1. half-Heusler ZrPdSn: B3PW91 theoretical VBM–CBM gap 1.24 eV
2. cubic LiZnN (lithium zinc nitride) (F-43m, #216), (111) plane strained biaxially by +1.5%: PBE0@PBE theoretical VBM–CBM gap 2.37 eV [lab value: unstrained LiZnN (F-43m): band gap 1.98 eV (photoacoustic spectroscopy)]
3. calcite-type aluminum orthoborate (R-3c, #167): HSE06@PBE theoretical VBM–CBM gap 7.99 eV
4. vacancy-ordered double perovskite cesium tin(IV) iodide: HSE06 theoretical VBM–CBM gap 0.99 eV
5. trigonal InGaAsP3 (P3m1, #156): HSE03 theoretical VBM–CBM gap 0.00 eV
6. perovskite potassium zinc fluoride (Pm-3m, #221), at 12 gigapascals: PBE0@PBE theoretical VBM–CBM gap 7.59 eV
7. trigonal CdMg2N2 (P-3m1, #164): PBEsol theoretical VBM–CBM gap 0.45 eV
8. hexagonal HfC2 (P6/mmm, #191): r2SCAN theoretical VBM–CBM gap 0.00 eV
9. MgHgS2 (P-4m2), -3% uniaxial strain along [001], other dimensions held: PBE0 theoretical VBM–CBM gap 2.95 eV
10. zinc blende indium phosphide (F-43m, #216), uniaxial [111] strain of +2.4%: PBE theoretical VBM–CBM gap 0.30 eV [lab value: unstrained InP (cubic, F-43m): band gap 1.34 eV (293 K)]
11. rock salt lithium fluoride, (111) plane strained biaxially by +0.5%: PBEsol theoretical VBM–CBM gap 8.99 eV [lab value: unstrained LiF (rock salt, Fm-3m): band gap 13.7 eV (mostly low-temperature values)]
12. antifluorite lithium oxide: HSE06@PBE theoretical VBM–CBM gap 6.68 eV [lab value: optical gap 6.6 eV (optical absorption)]